Calculated properties

Q: What does HSE06 hybrid DFT give for orthorhombic intermetallic Zr5TiZn6 (010) (Cmmm) (6.9 Å thin film) (remark: doubtful)?
A: The density of states within about 0.2 eV of the Fermi level is 0.603 states/eV per atom.

Task: estimate the r2SCAN meta-GGA result for orthorhombic magnesium zirconium titanium oxide (MgZrTiO5) (Cmc2_1).
Answer: lattice constant a 3.817 Å, lattice constant b 10.04 Å and lattice constant c 10.33 Å

Task: estimate the HSE06 hybrid DFT result for the neutral V_Te defect (next to 2 Cd and 2 Mg) in monoclinic magnesium cadmium mercury telluride (Mg2Cd2HgTe5) (C2) (30-atom cell, chemical potentials of the pure elements) (remark: doubtful: it includes the strain energy of another functional's geometry).
Answer: defect formation energy 3.16 eV

Q: What does HSE06 hybrid DFT give for a (110)-oriented film of intermetallic Ta4VMo (≈9-Å-thick layer)?
A: The work function is 4.87 eV.

Q: What does r2SCAN meta-GGA give for the Cr_Mn defect in cubic manganese oxide (MnO2) (Fd-3m) (1 out of 8) (remark: not the ground state)?
A: The net spin moment of the cell is 23 μB and the largest spin moment on one atom is 2.714 μB.

Task: estimate the HSE06 hybrid DFT result for CrRh2 (P63/mmc) (remark: doubtful: it includes the strain energy of another functional's geometry).
Answer: energy of formation 0.26 eV/atom

Q: What does HSE06 hybrid DFT give for the Br_Ru defect in FeSi-type RuSi (1 out of 16) (remark: doubtful: it includes the strain energy of another functional's geometry)?
A: The substitution energy is 7.33 eV.

Task: estimate the optB88-vdW result for a neutral Sr interstitial in Ba5Sr4 (I4/mmm) (27-atom cell, Ba-rich) (remark: doubtful: it includes the strain energy of another functional's geometry).
Answer: defect formation energy 1.99 eV

Q: What does r2SCAN meta-GGA give for the neutral V_Nb defect (next to 4 C and 1 N) in hexagonal C1 N1 Nb1 Ti1 (P-6m2) (supercell of 36 atoms)?
A: The density of states within about 0.4 eV of the Fermi level is 0.376 states/eV per atom.

Q: What does MACE-MPA-0 (machine-learned potential) give for the (110) surface of CrNi5Zn4 (P4/mmm) (3.6 Å film)?
A: The surface energy is 1.63 J/m2.

Q: What does r2SCAN meta-GGA give for the neutral O_i defect in triclinic gold tin antimonide (AuSn3Sb) (P1) (30-atom cell, chemical potentials of the pure elements) (remark: doubtful: it includes the strain energy of another functional's geometry)?
A: The defect formation energy is -1.82 eV.

Task: estimate the HSEsol result for orthorhombic intermetallic Zr3Fe (100) (Cmcm) (4.9 Å thin film).
Answer: calculated band gap 0.00 eV

Task: estimate the DFT-LDA result for orthorhombic black P.
Answer: density of states within about 0.4 eV of the Fermi level 0.089 states/eV per atom, shear modulus (Hill average) 28.98 GPa, Young's modulus (Hill average) 69.79 GPa and Poisson's ratio (Hill average) 0.204
Experiment gives it a Young's modulus of 46 GPa (black phosphorus, suspended few-layer flakes 4-30 nm thick, in high vacuum, AFM nanoindentation). Experiment gives P (white, I-43m) a shear modulus of 1.77 GPa and a Poisson's ratio of 0.335.

Q: What does r2SCAN+D3(BJ)-ATM give for the (001) surface plane of tetragonal tantalum titanium oxide (TaTi2O6) (P4_2/mnm) (13.4 Å thin film)?
A: The work function is 3.17 eV.

Q: What does r2SCAN+rVV10 give for B substituting for Zn in Ba2ZnO3 (C2/c) (1 in 4) (remark: doubtful: it includes the strain energy of another functional's geometry)?
A: The substitution energy is 0.03 eV.

Task: estimate the GGA-PBEsol result for tetragonal intermetallic NiSn4 (100) (P4/nbm) (6.3 Å thin film).
Answer: mean distance to the nearest neighbour 2.670 Å, distance between the film's outermost nuclei 4.125 Å and shortest distance between two atoms 2.568 Å

Task: estimate the PET-OMat-S (machine-learned potential) result for hexagonal intermetallic Ru2CoCu (P-6m2).
Answer: shear modulus (Hill average) 100.8 GPa, Young's modulus (Hill average) 260.7 GPa, elastic constant C11 377.8 GPa, elastic constant C12 142.9 GPa, elastic constant C13 125.9 GPa and elastic constant C33 349.5 GPa

Task: estimate the r2SCAN meta-GGA result for a neutral Si vacancy (site 5 of 5) in Ni31Si12 (P321) (43-atom cell, Si-rich).
Answer: defect formation energy 2.69 eV

Q: What does GGA-PBEsol give for orthorhombic intermetallic VNi3 (100) (Pmmn) (4.0 Å thin film)?
A: The work function is 5.14 eV.

Q: What does HSE06 hybrid DFT give for the P_S defect (5-fold site) in orthorhombic manganese tin sulfide (Mn2SnS4) (Cmmm) (1 out of 16) (remark: doubtful: it includes the strain energy of another functional's geometry)?
A: The substitution energy is 2.76 eV.

Task: estimate the DFT-LDA result for a two-dimensional structure of monoclinic Sb3 Sn1 Te6 (Cm) (number of layers: 2).
Answer: density of states within about 0.2 eV of the Fermi level 0.363 states/eV per atom

Task: estimate the GGA-PBEsol result for the Os_Fe defect (next to 8 Al) in orthorhombic intermetallic Fe4GaAl3 (Pmmm) (1 out of 16).
Answer: lattice constant a 2.873 Å, lattice constant b 4.035 Å, lattice constant c 8.078 Å, mean distance from the doped site to its 8 nearest neighbours 2.513 Å and change in volume per atom 1.436 %

Task: estimate the GGA-PBEsol result for orthorhombic Al3 As2 Sb1 (Pmn2_1).
Answer: hole mass (harmonic mean over directions) 0.304 m_e, shear modulus (Hill average) 35.40 GPa, Young's modulus (Hill average) 89.82 GPa, Poisson's ratio (Hill average) 0.269 and Vickers hardness (empirical estimate) 5.345 GPa

Task: estimate the MACE-MPA-0 (machine-learned potential) result for tetragonal intermetallic TiMo2 (110) (I4/mmm) (8.8 Å thin film).
Answer: surface energy 2.56 J/m2

Q: What does r2SCAN+SOC give for the (100) surface of SrPt2InSb (P21/m) (9.4 Å film)?
A: The density of states within about 0.2 eV of the Fermi level is 0.454 states/eV per atom.

Q: What does DFT-LDA give for a neutral Ca vacancy (9-fold site) in Ca5Cu2In (Fmmm) (32-atom cell, from the pure elements) (remark: doubtful: it includes the strain energy of another functional's geometry)?
A: The defect formation energy is 1.89 eV.

Task: estimate the GGA-PBEsol result for a neutral K-on-Ba antisite in KBa2O6I (R-3) (30-atom cell, from the pure elements).
Answer: defect formation energy 4.40 eV

Q: What does PET-MAD-S 1.6 (machine-learned potential) give for scheelite-type YAsO4 (I4_1/a)?
A: The bulk modulus is 154 GPa.
As measured, it has a bulk modulus of 149 GPa (powder, 295 K, synchrotron XRD in a diamond-anvil cell).

Task: estimate the PBEsol+SOC result for tetragonal intermetallic Fe2RhAu (100) (I4/mmm) (5.7 Å thin film).
Answer: surface energy 2.26 J/m2

Q: What does HSE03 give for monoclinic Cd1 Se1 Sn2 Te2 (C2)?
A: The volume is 29.2 Å³/atom.

Task: estimate the r2SCAN meta-GGA result for the Na_V defect (7-fold site) in tetragonal vanadium sulfide (V5S4) (I4/m) (1 out of 15).
Answer: lattice constant a 9.006 Å, lattice constant c 3.230 Å, mean distance from the doped site to its 7 nearest neighbours 2.570 Å and change in volume per atom 3.717 %

Task: estimate the HSE06 hybrid DFT result for orthorhombic scandium copper hafnium selenide (ScCuHfSe4) (Imma).
Answer: calculated widest gap near the Fermi level 0.593 eV and calculated gap between filled and empty levels 0.593 eV